alpha-CoI2 was studied in PBE+U, where its spin magnetic moment of Co equals 2.55 Bohr magnetons. columbite Nb2MgO6 was studied in PBE, where its cell volume per atom equals 12 Å3/atom. Experimentally, it has a volume of 11.31 Å³/atom (diffraction).